ordered Mg0.5Zn0.5O [Cm, #8], under biaxial strain of -0.75% in the (001) plane by rigid-ion Morse (force field) => volume 11.8 Å³ per atom
HfZr2TiO8 [P-42m, #111], at a pressure of 5 GPa by PBE+U => volume 10.8 Å³ per atom
w-boron nitride [P63mc, #186] by PET-OMAD-S (machine-learned potential) => volume 5.9 Å³ per atom [experiment: BN (F-43m): volume 5.91 Å³/atom (diffraction)]
AgScF4 [P4/mmm, #123], at a pressure of 16 GPa by DFT (LDA) => volume 13.6 Å³ per atom
NaCrN2 [I-42d, #122], under biaxial strain of +0.8% in the (001) plane by DFT-PBE => volume 13.6 Å³ per atom
potassium tetrabromoplatinate(II) [P4/mmm, #123] by DFT-PBE => volume 36.0 Å³ per atom
Pt3Pd3GeSi2 [P-62m, #189], under biaxial strain of +2.4% in the (0001) plane by DFT (r2SCAN) => volume 15.0 Å³ per atom
GaAlO3 [Cm, #8], under biaxial strain of -1% in the (001) plane by DFT-PBEsol => volume 9.9 Å³ per atom
B11 TiCu, -0.8% [100] uniaxial strain by DFT-PBE => volume 14.4 Å³ per atom [experiment: unstrained TiCu (P4/nmm): volume 14.22 Å³/atom (diffraction)]
ordered Sc0.8In0.2N [I4/m, #87], under biaxial strain of +2% in the (001) plane by PET-OMat-S+D3(BJ) (machine-learned potential) => volume 11.8 Å³ per atom
CsW3O9 [P6/mmm, #191], at a pressure of 5 GPa by DFT-PBEsol => volume 13.7 Å³ per atom
Pb2Sn8Se5Te5 [Cm, #8], under biaxial strain of -1.6% in the (001) plane by DFT (r2SCAN) => volume 30.5 Å³ per atom